According to DFT (PBEsol), ScCu2Ga in Fm-3m (on the lattice of ScNi2Ga) has a bulk modulus B_0 of 163 GPa.
According to DFT (PBEsol), zinc-blende mercury telluride (at 8 GPa) has a bulk modulus B_0 of 81 GPa. Experimentally, HgTe (zincblende, F-43m) at ambient pressure has a bulk modulus of 42.3 GPa.
According to DFT (PBEsol), β-lead fluoride (at 10 GPa) has a bulk modulus B_0 of 122 GPa. As measured, PbF2 (cubic, Fm-3m) at ambient pressure has a bulk modulus of 61.1 GPa (300 K).
At the MACE-MPA-0 (machine-learned potential) level, Ta2CSi in Pmm2, #25 shows a bulk modulus B_0 of 184 GPa.
At the DFT (PBEsol) level, zinc-blende cadmium telluride (at 6 GPa) shows a bulk modulus B_0 of 68 GPa. In the lab, CdTe (cubic ZnS type, F-43m) at ambient pressure shows a bulk modulus of 42 GPa (mean cation polyhedral modulus, equals crystal's by symmetry).
According to PET-MAD-S 1.6+D3(BJ) (machine-learned potential), GaBP2 in R3m, #160 has a bulk modulus B_0 of 115 GPa.
At the PET-OMAD-S (machine-learned potential) level, Na3AgBr4 in Pm-3m, #221 shows a bulk modulus B_0 of 30 GPa.
According to MACE-MPA-0 (machine-learned potential), TaSiN2 in P3m1, #156 has a bulk modulus B_0 of 219 GPa.
According to DFT (PBEsol), ordered Sc0.5In0.5N in P4/nmm, #129 (2 + 2 superlattice) has a bulk modulus B_0 of 194 GPa.
At the DFT (PBEsol) level, WCu2Pt in P4/mmm, #123 shows a bulk modulus B_0 of 227 GPa.
At the DFT (PBEsol) level, WVN in P4/nmm shows a bulk modulus B_0 of 325 GPa.
At the DFT (PBEsol) level, ZrCu2Zn in Fm-3m, #225 shows a bulk modulus B_0 of 138 GPa.
At the DFT (PBEsol) level, sodium lanthanum oxide in R-3m, #166 shows a bulk modulus B_0 of 69 GPa.
According to PET-OMAD-S (machine-learned potential), rock-salt strontium selenide has a bulk modulus B_0 of 40 GPa. In experiments on SrSe (Fm-3m), the bulk modulus is 46.7 GPa (298 K, isothermal).
At the DFT (PBEsol) level, Mo2RuCu in P4mm, #99 shows a bulk modulus B_0 of 264 GPa.
At the DFT (PBEsol) level, TiNiSb in F-43m shows a bulk modulus B_0 of 140 GPa.
According to DFT (PBEsol), zircon-type LuPO4 in I41/amd has a bulk modulus B_0 of 157 GPa. Measurements on it find a bulk modulus of 169.3 GPa (Hill average of elastic constants measured by Brillouin scattering).
At the DFT (PBEsol) level, CdBeSSe in P3m1, #156 shows a bulk modulus B_0 of 63 GPa.
According to DFT (PBEsol), magnesium germanium nitride in P3m1, #156 (+0.75% biaxial strain in the (0001) plane) has a bulk modulus B_0 of 131 GPa.
At the PET-OMAD-S (machine-learned potential) level, carbon dioxide-V shows a bulk modulus B_0 of 146 GPa. In the lab, it shows a bulk modulus of 114 GPa (V (partially collapsed β-cristobalite), EOS fit to data up to 120 GPa, XRD equation of state).
According to DFT (PBE), Cd2TiSnO6 in R3, #146 has a bulk modulus B_0 of 137 GPa.
At the DFT (PBEsol) level, tantalum in Im-3m, #229 (at 8 GPa) shows a bulk modulus B_0 of 237 GPa. Experiment gives Ta (bcc, Im-3m) at ambient pressure a bulk modulus of 194 GPa (ultrasonic).
At the DFT (PBEsol) level, TiTaCN in P4/mmm, #123 shows a bulk modulus B_0 of 321 GPa.
According to DFT (PBEsol), LiAuSn in P6_3/mmc, #194 has a bulk modulus B_0 of 71 GPa.
At the DFT (PBEsol) level, Ga2InAs2Sb in I-4m2, #119 shows a bulk modulus B_0 of 58 GPa.
At the DFT (PBEsol) level, NbV in Pm-3m shows a bulk modulus B_0 of 187 GPa. As measured, NbV (alloy, Im-3m) has a bulk modulus of 153.8 GPa (from elastic constants measured by in-situ neutron diffraction).
At the PET-OMAD-S (machine-learned potential) level, AuAg2In in P-3m1, #164 shows a bulk modulus B_0 of 103 GPa.
At the GFN1-xTB (tight binding) level, Ti3NbN4 in Pm-3m, #221 shows a bulk modulus B_0 of 253 GPa.
According to DFT (PBEsol), calcium hexaboride in Pm-3m, #221 has a bulk modulus B_0 of 153 GPa. Measurements on CaB6 (Pm-3m) find a bulk modulus of 170 GPa (powder, synchrotron XRD in a diamond anvil cell at room temperature).
At the DFT (PBEsol) level, rock-salt calcium sulfide (+1.5% biaxial strain in the (001) plane) shows a bulk modulus B_0 of 56 GPa. Measurements on unstrained CaS (Fm-3m) find a bulk modulus of 64 GPa.
At the DFT (PBEsol) level, GaB2As2Sb in I-4m2 shows a bulk modulus B_0 of 98 GPa.
At the PET-OMAD-S (machine-learned potential) level, Heusler TiNi2Sn shows a bulk modulus B_0 of 160 GPa.